Crystal	Symmetry	System	lab value	Functional	Remark	Result
WGe2	I4/mmm	+0.75% uniaxial strain along [100]	-	r²SCAN	-	average DOS within approximately ±0.2 eV of the Fermi level 0.207 states/eV per atom; Fermi velocity averaged over the Fermi surface 4.601 10⁵ m/s; energy relative to the unstrained structure 0.762 meV per atom; uniaxial normal stress (compression negative) 2.227 GPa
monoclinic ordered SbSeBr$_{0.5}$Cl$_{0.5}$	Cm	-	-	r2SCAN+D3(BJ)-ATM	-	CBM effective mass 0.32 m_0
trigonal Pd-Au-Sn compound Pd$_{2}$AuSn$_{2}$	P3m1	-	-	r²SCAN	-	average volume per atom 20 Å^3/atom
triclinic ordered In$_{0.75}$Ga$_{0.25}$TeI	P1	-	-	rVV10	-	calculated bandgap 0.8 eV
cubic Hf$_{3}$TaN (hafnium tantalum nitride)	Pm-3m	-	-	r²SCAN	-	E$_{form}$ -0.8 eV atom⁻¹
CrB-type TaB	-	shear strain of +3% between the [100] and [010] directions	-	GGA-PBEsol	-	average DOS within approximately ±0.2 eV of the Fermi level 0.209 states/eV per atom; Fermi velocity averaged over the Fermi surface 6.604 10⁵ m/s; energy relative to the unstrained structure 7.737 meV per atom; shear stress σ$_{s}$ 7.475 GPa
rhombohedral Bi$_{2}$Te$_{3}$	-	+3% axial strain along [11-20] at fixed cross-section	unstrained Bi2Te3 (R-3m): highest zone-centre phonon = 132.1 cm⁻¹ (Raman)	GFN1-xTB (tight binding)	without LO-TO splitting	maximum zone-center phonon frequency (no LO-TO splitting) 171 cm-1
monoclinic Ga$_{3}$AlN$_{3}$Sb	Cm	+2.4% (001) biaxial strain	-	r²SCAN	without LO-TO splitting	maximum zone-center phonon frequency (no LO-TO splitting) 601 cm-1
orthorhombic Hf-Nb-Pd compound HfNb$_{5}$Pd$_{2}$	Immm	-1% (100) biaxial strain	-	HSE	-	calculated bandgap 0.0 eV
Pb4Br4ICl3	Cm	-	-	r2SCAN+rVV10	-	density ρ 5.695 g cm⁻³; mean distance to the closest neighbouring atom 2.968 Å; a-axis lattice constant 12.60 Å; length of lattice vector b 9.022 Å; lattice parameter c 7.712 Å; β (conventional cell) 113.2 deg
orthorhombic ordered Zn$_{0.2}$Cd$_{0.8}$S$_{0.2}$Se$_{0.8}$	Imm2	shear strain of +4.5% between the [100] and [010] directions	-	Stillinger-Weber (force field)	-	lowest ω$_{opt}$(Γ) (< 0 if imaginary) 55.91 cm-1
GaAl2P3	P3m1	-3.6% biaxial strain in the (0001) plane, other dimensions held	-	DD-RSH-CAM	-	calculated bandgap 2.0 eV
tetragonal ZrCo$_{2}$As$_{2}$ (zirconium cobalt arsenide)	I4/mmm	constrained to the ZrCo$_{2}$P$_{2}$ lattice	-	r2SCAN+rVV10	-	total magnetic moment per atom 0.3 Bohr magnetons per atom
chalcopyrite CuGaS2	I-42d	-	band gap = 2.5 eV (chalcopyrite)	HISS+SOC	-	calculated bandgap 2.9 eV
monoclinic Ag$_{2}$ZnSiSTe$_{3}$	Cm	-	-	r2SCAN+SOC	-	hole conductivity effective mass (directional harmonic mean) 0.488 m_0
monoclinic BeCd$_{2}$STe$_{2}$	Cm	-	-	B3LYP	-	calculated min. direct gap 2.225 eV
orthorhombic ordered Sn$_{0.4}$Si$_{0.1}$Ge$_{0.5}$	Imm2	-	-	SevenNet-l3i5 (machine-learned potential)	-	average volume per atom 28 Å^3/atom
orthorhombic ordered In$_{0.5}$Ga$_{0.5}$BP$_{2}$	Amm2	-	-	HSE	-	calculated bandgap 0.8 eV
tetragonal AlB$_{4}$N$_{5}$	I-4m2	-2% uniaxial deformation along [110]	-	GGA-PBEsol	-	calculated bandgap 2.9 eV
monoclinic CaSe$_{3}$ (calcium selenide)	Pc	-	-	GGA-PBEsol	-	polycrystalline shear modulus in the Voigt-Reuss-Hill approximation 17.02 GPa; VRH Young's modulus 44.71 GPa; Poisson's ratio (Voigt–Reuss–Hill average) 0.313; speed of sound (longitudinal, polycrystalline) 3.673 km s⁻¹; aggregate shear-wave velocity V$_{S}$ 1.915 km s⁻¹; Debye temperature derived from elastic moduli 218.8 K
tetragonal InAl$_{2}$P$_{2}$Sb	I-4m2	-	-	GGA-PBEsol	-	elastic constant C$_{13}$ 51.35 GPa; elastic constant C$_{33}$ 98.61 GPa; elastic constant C$_{44}$ 44.83 GPa; Poisson's ratio (Voigt–Reuss–Hill average) 0.279; empirically estimated Vickers hardness 5.283 GPa; speed of sound (longitudinal, polycrystalline) 5.377 km s⁻¹
La2MnCoSi6	Amm2	-	-	r2SCAN+SOC	-	average DOS within approximately ±0.2 eV of the Fermi level 0.406 states/eV per atom
VNi2Ga	P4/mmm	-	-	GGA-PBEsol	-	B$_{0}$ 200 GPa
monoclinic Ca$_{2}$Cu$_{2}$Ge$_{2}$C	C2/m	-	-	r²SCAN	-	density ρ 4.953 g cm⁻³; mean distance to the closest neighbouring atom 2.234 Å; a-axis lattice constant 10.74 Å; length of lattice vector b 4.084 Å; lattice parameter c 7.003 Å; β (conventional cell) 127.3 deg